First-principles data

Compound, Symmetry, Case, Theory, Remark, Result, measured
La2LuO6Y, P3m1, -2% biaxial strain in the (0001) plane, GGA-PBE, -, ΔE vs. the undeformed cell 9.023 meV/atom; mean in-plane normal stress in the tension-positive convention -4.950 GPa, -
ordered W0.5Mo0.5S2, -, "freestanding sheet, -2% uniaxial strain along a shortest lattice vector", revPBE, -, IP 5.72 eV, -
CrIn2O6, P-31m, -1.5% uniaxial strain along [0001], GGA-PBEsol, without LO-TO splitting, highest phonon wavenumber at q = 0 (without LO–TO splitting) 742 cm-1, -
SiTeZr, P4/nmm, +1% biaxial strain in the (100) plane, r2SCAN+rVV10, -, ΔE vs. the undeformed cell 1.785 meV/atom; mean in-plane normal stress in the tension-positive convention 1.272 GPa, -
pre-perovskite PbTiO3, I4/m, -1.5% biaxial strain in the (001) plane, GGA-PBE, -, directionally averaged hole effective mass (harmonic mean) 1.221 m₀; ΔE vs. the undeformed cell 2.107 meV/atom; mean in-plane normal stress in the tension-positive convention -1.250 GPa, -
NbSe2, -, freestanding sheet, DFT-LDA, -, density of states within about 0.2 eV of the Fermi energy 0.867 states/eV per atom, -
MgPbGe2N4, Cm, at 8 GPa, GGA-PBE, doubtful, directionally averaged hole effective mass (harmonic mean) 0.673 m₀, -
corundum V2O3, R-3c, -, DFT-LDA, -, maximum local spin moment 0.981 Bohr magnetons, ordered moment = 1.2 μB (for V)
HfO6Pb2Ti, P4/mmm, at 2 GPa, GGA-PBEsol, -, V/N 12.8 Å³ per atom, -
ordered Sb2S1.5Te1.5, -, freestanding sheet, HSEsol, doubtful, electron affinity χ 5.06 eV, -
BaSrRu2O6, Amm2, -, AM05, -, density of states within about 0.2 eV of the Fermi energy 0.598 states/eV per atom, -
Ag3NbSe4, Imm2, -, r2SCAN meta-GGA, -, calculated band gap 0.00 eV, -
BaO6SrTi2, Fm-3m, -3% biaxial strain in the (111) plane, GGA-PBEsol, -, directionally averaged hole effective mass (harmonic mean) 1.038 m₀; ΔE vs. the undeformed cell 28.87 meV/atom; mean in-plane normal stress in the tension-positive convention -12.83 GPa, -
HfSnTe6Zr, P3m1, -, PBE+D3(BJ), -, E_form -0.59 eV atom⁻¹, -
cubic BaO3Ti, -, +1.5% shear strain between [110] and [001], GGA-PBEsol, without LO-TO splitting, highest phonon wavenumber at q = 0 (without LO–TO splitting) 473 cm-1, "unstrained BaO3Ti (P4mm): highest zone-centre phonon = 519 cm⁻¹ (polycrystal, Raman)"
Cu4MgSn, F-43m, -1% uniaxial strain along [110], r2SCAN meta-GGA, -, density of states within about 0.2 eV of the Fermi energy 0.143 states/eV per atom; ΔE vs. the undeformed cell 0.873 meV/atom; stress along the uniaxial loading direction (positive for tension) -1.770 GPa, -
Ba2LaO6P, Fm-3m, -, WC, -, directionally averaged hole effective mass (harmonic mean) 1.617 m₀, -
Hf2MnNi, P4/mmm, -, MACE-MPA-0 (machine-learned potential), -, elastic stiffness constant C44 60.89 GPa; Poisson's ratio (Voigt–Reuss–Hill average) 0.290; aggregate compressional wave velocity VP 4.219 km s⁻¹; polycrystalline transverse sound velocity 2.294 km s⁻¹; ΘD (elastic) 303.3 K, -
wolframite-type InO4V, P2/c, -, GGA-PBEsol, -, V/N 11.0 Å³ per atom, InO4V (Cmcm): volume = 13.53 Å³/atom (diffraction)
PtCu5, C2/m, +1% uniaxial strain along [001], MEAM (force field), -, ΔE vs. the undeformed cell 0.441 meV/atom; stress along the uniaxial loading direction (positive for tension) 1.106 GPa, -
Ni8GeSi7, R3, -, SevenNet-l3i5 (machine-learned potential), -, V/N 11.7 Å³ per atom, -
Au, Fm-3m, -, DFT-LDA, -, elastic stiffness constant C44 55.14 GPa; Poisson's ratio (Voigt–Reuss–Hill average) 0.423; aggregate compressional wave velocity VP 3.458 km s⁻¹; polycrystalline transverse sound velocity 1.264 km s⁻¹; ΘD (elastic) 166.8 K, "C44 = 41.5 GPa (fcc, single crystal, 298 K), Poisson's ratio = 0.42 (hard drawn), longitudinal speed of sound = 3.25 km/s, transverse speed of sound = 1.2 km/s (polycrystal, 295 K), Debye temperature = 164 K (calorimetric)"
AlGa3In2N6, Cm, "+3% biaxial strain in the (001) plane, other dimensions held", GGA-PBEsol, -, electron effective mass 0.10 m₀, -
WMo2N3, Cmc21, -, r2SCAN meta-GGA, -, V/N 10.0 Å³ per atom, -
ordered Sn0.625Ge0.375, Cm, -, r2SCAN meta-GGA, -, minimum first-shell coordination distance d_min of Sn 2.643 Å; longest Sn bond length in the first coordination shell 2.838 Å, -
CdIn4As4S, R3m, +1.5% biaxial strain in the (10-10) plane, DFT-LDA, -, ΔE vs. the undeformed cell 3.790 meV/atom; mean in-plane normal stress in the tension-positive convention 1.509 GPa, -
WS2, -, "sheet, on the lattice of WSe2", GGA-PBEsol, -, electron affinity χ 4.58 eV, -
ordered Sn0.5Si0.5C, R3m, -, LAK, -, E_form 0.40 eV atom⁻¹, -
Co2Si2Zr, I4/mmm, -, PET-OMAD-S (machine-learned potential), -, V/N 13.1 Å³ per atom, -
Cr3O7Sn, P2_1/m, -, PBE+U, -, V/N 11.5 Å³ per atom, -
NbSSe3W, P3m1, -1% biaxial strain in the (0001) plane, PBE+D3(BJ), -, density of states within about 0.2 eV of the Fermi energy 0.469 states/eV per atom; ΔE vs. the undeformed cell 2.999 meV/atom; mean in-plane normal stress in the tension-positive convention -2.301 GPa, -
Al2Ga2SiO8, C2/m, -, PET-OMat-S (machine-learned potential), -, V/N 10.2 Å³ per atom, -